Simulation summary

BeAl2SiAs4 (No. 121) by HISS -> calculated energy gap 2.11 eV
Li5H4F (No. 166) by r²SCAN -> average volume per atom 8.0 Å3/atom
MnSiAl (No. 131) by SevenNet-l3i5 (machine-learned potential) -> bulk modulus B_0 154 GPa
PdCu3 (No. 166) by HISS -> average volume per atom 12.8 Å3/atom [experiment: PdCu3 (P4/mmm): volume 12.50 Å³/atom (diffraction)]